Crystal  Symmetry  System  Method  Remark  Result  experimental value
Ta2WMo3N4  P4mm  (110) surface, 8.5 Å film  BEEF-vdW  doubtful: it includes the strain energy of another functional's geometry  γ<sub>surf</sub> 2.1 J/m²  -
Sc2CrF8  C2/m  (110) surface, 5.1 Å film  DFT-r2SCAN  -  maximum local spin moment 3.268 μB  -
tetragonal In<sub>4</sub>Sc<sub>5</sub>Zr  P4/mmm  -  MACE-MPA-0 (machine-learned potential)  doubtful: it relaxed to a cell whose proportions differ from the given one's by over 8%  Voigt–Reuss–Hill shear modulus 35.86 GPa; E<sub>VRH</sub> 90.77 GPa; elastic stiffness coefficient c<sub>11</sub> 112.3 GPa; elastic stiffness coefficient c<sub>12</sub> 21.91 GPa; elastic stiffness coefficient c<sub>13</sub> 57.41 GPa; elastic stiffness coefficient c<sub>33</sub> 84.09 GPa  -
Mn2Fe3  C2/m  (100) surface, 5.7 Å film  MEAM (force field)  -  γ<sub>surf</sub> 1.9 J/m²  -
monoclinic ordered Mg<sub>0.5</sub>Cd<sub>0.5</sub>I<sub>2</sub>  P2/m  -  TASK  -  m<sub>e</sub>* 0.48 m0  -
Fe  -  (0001) film, about 8 Å thick, with In for the outermost Fe  DFT (LDA)  -  calculated E<sub>g</sub> 0.0 eV  -
La2CuSbS5  Ima2  P substituting for Sb, 1 in 4  PBEsol+D3(BJ)  -  calculated largest gap near E<sub>F</sub> 1.425 eV; calculated energy gap between occupied and unoccupied states 1.425 eV  undoped La2CuSbS5 (Ima2): band gap 2.06 eV
Sc<sub>6</sub>Se<sub>5</sub>Si  -  (010) film, t<sub>film</sub> ≈ 12 Å, surface ∥ parent {110}_cubic, outermost Sc → Fe  DFT-HSE06  -  calculated E<sub>g</sub> 0.0 eV  -
rhombohedral Ni<sub>4</sub>Pd<sub>2</sub>Pt  R3m  (11-20) surface, 6.6 Å thick layer  DFT-PBEsol  -  electron work function 4.8 eV  -
CsAuTe2Se  C2/c  -  TPSS  -  m<sub>e</sub>* 0.90 m0  -
monoclinic AgAl<sub>4</sub>Ti<sub>3</sub>  P2/m  -  PET-MAD-S 1.6 (machine-learned potential)  -  bulk modulus B 107 GPa  -
monoclinic Si  C2/m  (010) surface, 7.7-Å-thick slab passivated with hydrogen  DFT-r2SCAN  -  valence band maximum below the vacuum level 5.6 eV  -
hexagonal Hf<sub>6</sub>InPb  P-6m2  -  TM  -  V/N 21 Å3/atom  -
tetragonal BaO<sub>10</sub>  P4/mmm  -  vdW-DF-cx  -  density of states N(E) averaged over approximately E<sub>F</sub> ± 0.4 eV 0.927 states/eV per atom  -
rhombohedral Al<sub>5</sub>NiTi  R3m  point defect Zr<sub>Ti</sub>, sublattice concentration 1/4  DFT-r2SCAN  -  density of states N(E) averaged over approximately E<sub>F</sub> ± 0.4 eV 0.485 states/eV per atom  -
tetragonal Al<sub>4</sub>InPSb<sub>4</sub>  I-4  -  DFT-PBEsol  -  m<sub>e</sub>* 0.31 m0  -
triclinic Cu<sub>4</sub>MnS<sub>7</sub>Si<sub>2</sub>  P1  neutral point defect V<sub>S</sub> (site 4 of 4), simulation box of 28 atoms  DFT-PBEsol  -  total magnetization of the cell 10 μB; maximum local spin moment 4.132 μB  -
tetragonal Ga<sub>3</sub>LaRh  I4mm  -  HISS  -  density of states N(E) averaged over approximately E<sub>F</sub> ± 0.2 eV 0.464 states/eV per atom  -
K2MnCl6  Fm-3m  Se substituting for Cl, 1 in 24  DFT-r2SCAN  -  substitution energy 2.6 eV  -
c-Zr3N4  I-43d  -  DD-r2SCANH  -  calculated largest gap near E<sub>F</sub> 1.537 eV; calculated energy gap between occupied and unoccupied states 1.537 eV  band gap 1.6 eV (cubic (c-Zr3N4))
hexagonal Se<sub>2</sub>SnZn  P6<sub>3</sub>mc  -  RS-DDH  -  calculated largest gap near E<sub>F</sub> 1.195 eV; calculated energy gap between occupied and unoccupied states 1.195 eV  -
rhombohedral P<sub>3</sub>SZr<sub>4</sub>  R-3m  neutral point defect P<sub>S</sub>, relative to the pure elements, supercell of 32 atoms  DFT-HSE06  doubtful: it includes the strain energy of another functional's geometry  formation enthalpy 0.1 eV  -
beta-N<sub>3</sub>U<sub>2</sub>  -  (0001) surface, 11.3 Å thick layer  DFT-r2SCAN  -  density of states N(E) averaged over approximately E<sub>F</sub> ± 0.2 eV 0.696 states/eV per atom; spin polarization ratio near the Fermi energy 100 %; maximum local spin moment 1.285 μB  -
monoclinic NiSe<sub>6</sub>Ta<sub>2</sub>  C2/m  sheet, layer count 1  PET-OMat-S (machine-learned potential)  doubtful: it includes the strain energy of another functional's geometry  heat of formation -0.7 eV per atom  -
monoclinic BCuSSe  Cc  (010) surface, 14.4 Å thick layer  DFT-PBEsol  -  calculated min. direct gap 1.257 eV  -
BaPtIn2  Cmcm  (110) surface, 8.4 Å film  DFT-HSE06  -  density of states N(E) averaged over approximately E<sub>F</sub> ± 0.2 eV 0.393 states/eV per atom  -
orthorhombic Ba<sub>2</sub>Pb  Pnma  (001) surface, 15.9 Å thick layer  r2SCAN+rVV10  -  electron work function 2.8 eV  -
CuAl2-type FeGe<sub>2</sub>  -  point defect Sb<sub>Fe</sub>, sublattice concentration 1/8  DFT-r2SCAN  -  density of states N(E) averaged over approximately E<sub>F</sub> ± 0.4 eV 0.433 states/eV per atom; spin polarization ratio near the Fermi energy -1.10 %; total magnetization of the cell 13.69 μB; maximum local spin moment 2.506 μB  -
cubic PbS<sub>2</sub>  Pa-3  (110) surface, 9.7 Å thick layer  HSE12  -  electron affinity χ 2.9 eV  -
tetragonal Ca<sub>4</sub>PSn  P4/mmm  -  DFT-HSE06  -  density of states N(E) averaged over approximately E<sub>F</sub> ± 0.4 eV 0.326 states/eV per atom  -
CaNi2  P63/mmc  -  DFT-PBEsol  -  lattice parameter along the a axis 4.988 angstrom; c lattice constant 8.234 angstrom  -
Cs2NiH4  I4/mmm  -  DFT (LDA)  -  directionally averaged hole effective mass (harmonic mean) 7.697 m0; Voigt–Reuss–Hill shear modulus 4.41 GPa; E<sub>VRH</sub> 12.15 GPa; elastic stiffness coefficient c<sub>11</sub> 16.82 GPa; elastic stiffness coefficient c<sub>12</sub> 15.26 GPa  -